Task: estimate the GGA-PBEsol result for CdZn<sub>5</sub>S<sub>4</sub>Te<sub>2</sub> (Cm).
Answer: G<sub>VRH</sub> 26.10 GPa, isotropic Young's modulus in the Voigt–Reuss–Hill (VRH) scheme 68.78 GPa, ν<sub>VRH</sub> 0.318, longitudinal wave speed c<sub>L</sub> in a polycrystal 4.425 km s⁻¹ and polycrystalline transverse sound velocity 2.287 km s⁻¹

Q: What does PET-MAD-S 1.6 (machine-learned potential) give for BaLiCuSi (R3m)?
A: The G<sub>VRH</sub> is 23.07 GPa, the isotropic Young's modulus in the Voigt–Reuss–Hill (VRH) scheme is 58.17 GPa, the c<sub>11</sub> is 103.5 GPa, the c<sub>12</sub> is 18.01 GPa, the c<sub>13</sub> is 19.07 GPa and the c<sub>33</sub> is 57.72 GPa.

Task: estimate the PET-OMAD-S (machine-learned potential) result for Ca3InPd4 (Im-3m).
Answer: G<sub>VRH</sub> 22.75 GPa, isotropic Young's modulus in the Voigt–Reuss–Hill (VRH) scheme 61.97 GPa, highest Γ-point phonon frequency of the simulation cell 236.7 cm-1, ΔH<sub>mix</sub> relative to CaPd (Pm-3m) and InPd (Pm-3m) -39.33 meV/atom, ν<sub>VRH</sub> 0.362 and longitudinal wave speed c<sub>L</sub> in a polycrystal 3.852 km s⁻¹

Q: What does GGA-PBEsol give for In<sub>3</sub>P<sub>2</sub>Sb (I-4m2)?
A: The G<sub>VRH</sub> is 26.42 GPa, the isotropic Young's modulus in the Voigt–Reuss–Hill (VRH) scheme is 68.56 GPa, the c<sub>11</sub> is 97.67 GPa, the c<sub>12</sub> is 27.92 GPa, the c<sub>13</sub> is 44.49 GPa and the c<sub>33</sub> is 78.86 GPa.

Task: estimate the PET-MAD-S 1.6 (machine-learned potential) result for ScAl<sub>5</sub>N<sub>6</sub> (P-4m2).
Answer: G<sub>VRH</sub> 98.08 GPa, isotropic Young's modulus in the Voigt–Reuss–Hill (VRH) scheme 250.1 GPa, c<sub>11</sub> 376.6 GPa, c<sub>12</sub> 37.22 GPa, c<sub>13</sub> 141.5 GPa and c<sub>33</sub> 272.1 GPa

Task: estimate the PET-OMat-S (machine-learned potential) result for SrCu<sub>2</sub>Al<sub>9</sub> (P6/mmm).
Answer: G<sub>VRH</sub> 24.76 GPa, isotropic Young's modulus in the Voigt–Reuss–Hill (VRH) scheme 66.18 GPa, c<sub>11</sub> 111.4 GPa, c<sub>12</sub> 65.27 GPa, c<sub>13</sub> 39.28 GPa and c<sub>33</sub> 101.7 GPa

Task: estimate the GAM result for ordered K<sub>2</sub>NaAs<sub>0.5</sub>Sb<sub>0.5</sub> (P-6m2).
Answer: G<sub>VRH</sub> 7.57 GPa, isotropic Young's modulus in the Voigt–Reuss–Hill (VRH) scheme 19.03 GPa, c<sub>11</sub> 24.74 GPa, c<sub>12</sub> 9.54 GPa, c<sub>13</sub> 6.78 GPa and c<sub>33</sub> 22.38 GPa

Q: What does r²SCAN give for Ge (P4<sub>2</sub>/mnm)?
A: The G<sub>VRH</sub> is 38.18 GPa, the isotropic Young's modulus in the Voigt–Reuss–Hill (VRH) scheme is 94.29 GPa, the relative energy (diamond lattice taken as zero) is 113.0 meV/atom, the ν<sub>VRH</sub> is 0.235 and the empirically predicted hardness H<sub>V</sub> is 5.765 GPa.
When Ge (Fd-3m) is measured, the shear modulus is 55 GPa (polycrystal, 298 K), the Young's modulus is 130 GPa and the microindentation hardness is 7.644 GPa. When Ge (cubic, Fd-3m) is measured, the Poisson's ratio is 0.278.

Task: estimate the PET-MAD-S 1.6 (machine-learned potential) result for Mg<sub>2</sub>HgSn (Fm-3m).
Answer: G<sub>VRH</sub> 1.99 GPa, isotropic Young's modulus in the Voigt–Reuss–Hill (VRH) scheme 5.90 GPa, c<sub>11</sub> 59.11 GPa, c<sub>12</sub> 44.77 GPa, c<sub>44</sub> 0.51 GPa and ν<sub>VRH</sub> 0.480

Task: estimate the GGA-PBEsol result for SrSnP<sub>2</sub>O<sub>8</sub> (C2/m).
Answer: G<sub>VRH</sub> 43.61 GPa, isotropic Young's modulus in the Voigt–Reuss–Hill (VRH) scheme 108.0 GPa, ν<sub>VRH</sub> 0.239, longitudinal wave speed c<sub>L</sub> in a polycrystal 5.553 km s⁻¹ and polycrystalline transverse sound velocity 3.254 km s⁻¹

Q: What does HSE06+D3(BJ) give for SbAs<sub>3</sub>O<sub>4</sub>F<sub>4</sub> (P1)?
A: The G<sub>VRH</sub> is 8.99 GPa, the isotropic Young's modulus in the Voigt–Reuss–Hill (VRH) scheme is 21.53 GPa, the highest Γ-point phonon frequency of the simulation cell is 819.2 cm-1 and the ν<sub>VRH</sub> is 0.197.

Task: estimate the r²SCAN result for M-YTaO<sub>4</sub> (C2/c).
Answer: G<sub>VRH</sub> 77.74 GPa, isotropic Young's modulus in the Voigt–Reuss–Hill (VRH) scheme 201.4 GPa, ν<sub>VRH</sub> 0.295, longitudinal wave speed c<sub>L</sub> in a polycrystal 5.970 km s⁻¹, polycrystalline transverse sound velocity 3.217 km s⁻¹ and θ<sub>D</sub>^el 463.2 K
As measured, YTaO4 (P2/c) has a Young's modulus of 182 GPa (film, nanoindentation).

Q: What does PET-OMAD-S (machine-learned potential) give for ordered In<sub>0.25</sub>Al<sub>0.25</sub>Ga<sub>0.5</sub>Sb (Amm2)?
A: The G<sub>VRH</sub> is 25.85 GPa, the isotropic Young's modulus in the Voigt–Reuss–Hill (VRH) scheme is 65.83 GPa, the ν<sub>VRH</sub> is 0.274, the empirically predicted hardness H<sub>V</sub> is 3.903 GPa, the longitudinal wave speed c<sub>L</sub> in a polycrystal is 3.958 km s⁻¹ and the polycrystalline transverse sound velocity is 2.210 km s⁻¹.

Q: What does GGA-PBEsol give for Sb<sub>2</sub>O<sub>2</sub>Se (I4/mmm)?
A: The G<sub>VRH</sub> is 22.26 GPa, the isotropic Young's modulus in the Voigt–Reuss–Hill (VRH) scheme is 61.94 GPa, the c<sub>11</sub> is 178.1 GPa, the c<sub>12</sub> is 94.55 GPa, the c<sub>13</sub> is 49.78 GPa and the c<sub>33</sub> is 134.5 GPa.

Q: What does PET-OMAD-S (machine-learned potential) give for Mg2AsN3 (Cmc21)?
A: The G<sub>VRH</sub> is 66.65 GPa, the isotropic Young's modulus in the Voigt–Reuss–Hill (VRH) scheme is 171.4 GPa, the highest Γ-point phonon frequency of the simulation cell is 812.5 cm-1, the ν<sub>VRH</sub> is 0.286, the longitudinal wave speed c<sub>L</sub> in a polycrystal is 7.689 km s⁻¹ and the polycrystalline transverse sound velocity is 4.210 km s⁻¹.

Task: estimate the GGA-PBEsol result for α-cristobalite-like CO<sub>2</sub> (P4<sub>1</sub>2<sub>1</sub>2).
Answer: G<sub>VRH</sub> 137.8 GPa, isotropic Young's modulus in the Voigt–Reuss–Hill (VRH) scheme 306.5 GPa, c<sub>11</sub> 344.3 GPa, c<sub>12</sub> 24.35 GPa, c<sub>13</sub> 61.96 GPa and c<sub>33</sub> 215.4 GPa
Experiment gives CO2 (solid, Pa-3) a Young's modulus of 13.12 GPa (80 K).

Task: estimate the PET-OMat-S+D3(BJ) (machine-learned potential) result for B<sub>7</sub>NP<sub>6</sub> (R3).
Answer: G<sub>VRH</sub> 173.7 GPa, isotropic Young's modulus in the Voigt–Reuss–Hill (VRH) scheme 392.5 GPa, c<sub>11</sub> 418.4 GPa, c<sub>12</sub> 61.59 GPa, c<sub>13</sub> 45.85 GPa and c<sub>33</sub> 446.2 GPa

Q: What does PET-OMat-S (machine-learned potential) give for LiCa<sub>2</sub>PSe (P4/mmm)?
A: The G<sub>VRH</sub> is 20.20 GPa, the isotropic Young's modulus in the Voigt–Reuss–Hill (VRH) scheme is 51.49 GPa, the c<sub>11</sub> is 104.8 GPa, the c<sub>12</sub> is 19.75 GPa, the c<sub>13</sub> is 3.36 GPa and the c<sub>33</sub> is 84.77 GPa.

Q: What does PET-OMAD-S (machine-learned potential) give for ordered Ge<sub>0.75</sub>Sn<sub>0.25</sub>Se<sub>0.25</sub>Te<sub>0.75</sub> (P4/mmm)?
A: The G<sub>VRH</sub> is 24.67 GPa, the isotropic Young's modulus in the Voigt–Reuss–Hill (VRH) scheme is 63.76 GPa, the c<sub>11</sub> is 87.46 GPa, the c<sub>12</sub> is 59.57 GPa, the c<sub>13</sub> is 7.28 GPa and the c<sub>33</sub> is 137.4 GPa.

Q: What does r²SCAN give for ScSbSe<sub>3</sub> (P2<sub>1</sub>/m)?
A: The G<sub>VRH</sub> is 14.19 GPa, the isotropic Young's modulus in the Voigt–Reuss–Hill (VRH) scheme is 35.26 GPa, the highest Γ-point phonon frequency of the simulation cell is 283.9 cm-1, the ν<sub>VRH</sub> is 0.242, the longitudinal wave speed c<sub>L</sub> in a polycrystal is 2.985 km s⁻¹ and the polycrystalline transverse sound velocity is 1.740 km s⁻¹.

Task: estimate the PET-OMat-S (machine-learned potential) result for ordered KNaS<sub>0.5</sub>Se<sub>0.5</sub> (P4mm).
Answer: G<sub>VRH</sub> 12.44 GPa, isotropic Young's modulus in the Voigt–Reuss–Hill (VRH) scheme 31.25 GPa, c<sub>11</sub> 41.39 GPa, c<sub>12</sub> 5.40 GPa, c<sub>13</sub> 15.46 GPa and c<sub>33</sub> 37.31 GPa

Task: estimate the PET-OMat-S+D3(BJ) (machine-learned potential) result for YTi<sub>2</sub>TaO<sub>8</sub> (I-4m2).
Answer: G<sub>VRH</sub> 55.46 GPa, isotropic Young's modulus in the Voigt–Reuss–Hill (VRH) scheme 151.6 GPa, c<sub>11</sub> 327.7 GPa, c<sub>12</sub> 92.86 GPa, c<sub>13</sub> 124.1 GPa and c<sub>33</sub> 380.3 GPa

Task: estimate the PET-OMAD-S (machine-learned potential) result for YRhZn (Cmcm).
Answer: G<sub>VRH</sub> 39.31 GPa, isotropic Young's modulus in the Voigt–Reuss–Hill (VRH) scheme 105.0 GPa, ν<sub>VRH</sub> 0.336, longitudinal wave speed c<sub>L</sub> in a polycrystal 4.509 km s⁻¹, polycrystalline transverse sound velocity 2.242 km s⁻¹ and θ<sub>D</sub>^el 284.7 K

Task: estimate the SevenNet-l3i5 (machine-learned potential) result for ordered Cd<sub>0.8</sub>Mg<sub>0.2</sub>S (I-4m2).
Answer: G<sub>VRH</sub> 15.50 GPa, isotropic Young's modulus in the Voigt–Reuss–Hill (VRH) scheme 42.31 GPa, c<sub>11</sub> 77.43 GPa, c<sub>12</sub> 32.85 GPa, c<sub>13</sub> 46.21 GPa and c<sub>33</sub> 64.02 GPa

Q: What does PET-OMat-S (machine-learned potential) give for Zr<sub>4</sub>W (I4/m)?
A: The G<sub>VRH</sub> is 23.86 GPa, the isotropic Young's modulus in the Voigt–Reuss–Hill (VRH) scheme is 65.62 GPa, the c<sub>11</sub> is 114.4 GPa, the c<sub>12</sub> is 71.28 GPa, the c<sub>13</sub> is 69.86 GPa and the c<sub>33</sub> is 140.6 GPa.

Task: estimate the PET-MAD-S 1.6 (machine-learned potential) result for Fr<sub>2</sub>LuAgBr<sub>6</sub> (Fm-3m).
Answer: G<sub>VRH</sub> 10.33 GPa, isotropic Young's modulus in the Voigt–Reuss–Hill (VRH) scheme 27.04 GPa, c<sub>11</sub> 38.98 GPa, c<sub>12</sub> 15.95 GPa, c<sub>44</sub> 9.60 GPa and ν<sub>VRH</sub> 0.309

Q: What does PET-OMAD-S (machine-learned potential) give for ZrTi<sub>2</sub>TaN<sub>4</sub> (R3m)?
A: The G<sub>VRH</sub> is 137.7 GPa, the isotropic Young's modulus in the Voigt–Reuss–Hill (VRH) scheme is 352.1 GPa, the c<sub>11</sub> is 435.9 GPa, the c<sub>12</sub> is 149.9 GPa, the c<sub>13</sub> is 204.4 GPa and the c<sub>33</sub> is 390.4 GPa.

Task: estimate the PET-MAD-S 1.6 (machine-learned potential) result for Ag2ScGaSe4 (I-4, tetragonal).
Answer: G<sub>VRH</sub> 10.34 GPa, isotropic Young's modulus in the Voigt–Reuss–Hill (VRH) scheme 29.10 GPa, c<sub>11</sub> 60.01 GPa, c<sub>12</sub> 47.87 GPa, c<sub>13</sub> 47.18 GPa and c<sub>33</sub> 61.21 GPa

Task: estimate the MACE-MPA-0 (machine-learned potential) result for CoAl<sub>5</sub> (P4/mmm).
Answer: G<sub>VRH</sub> 37.79 GPa, isotropic Young's modulus in the Voigt–Reuss–Hill (VRH) scheme 100.5 GPa, c<sub>11</sub> 162.4 GPa, c<sub>12</sub> 70.79 GPa, c<sub>13</sub> 74.27 GPa and c<sub>33</sub> 128.0 GPa

Task: estimate the MACE-MPA-0 (machine-learned potential) result for InB<sub>5</sub>P<sub>3</sub>Sb<sub>3</sub> (P3m1).
Answer: G<sub>VRH</sub> 21.85 GPa, isotropic Young's modulus in the Voigt–Reuss–Hill (VRH) scheme 58.43 GPa, c<sub>11</sub> 138.8 GPa, c<sub>12</sub> 60.97 GPa, c<sub>13</sub> 23.16 GPa and c<sub>33</sub> 80.34 GPa

Q: What does PET-OMat-S (machine-learned potential) give for GaSi2Ge (R3m)?
A: The G<sub>VRH</sub> is 16.29 GPa, the isotropic Young's modulus in the Voigt–Reuss–Hill (VRH) scheme is 44.96 GPa, the c<sub>11</sub> is 84.06 GPa, the c<sub>12</sub> is 42.87 GPa, the c<sub>13</sub> is 56.82 GPa and the c<sub>33</sub> is 84.44 GPa.

Task: estimate the SevenNet-0+D3(BJ) (machine-learned potential) result for Sb<sub>2</sub>S<sub>2</sub>Se (R-3m).
Answer: G<sub>VRH</sub> 10.79 GPa, isotropic Young's modulus in the Voigt–Reuss–Hill (VRH) scheme 28.44 GPa, c<sub>11</sub> 51.15 GPa, c<sub>12</sub> 24.09 GPa, c<sub>13</sub> 17.39 GPa and c<sub>33</sub> 28.25 GPa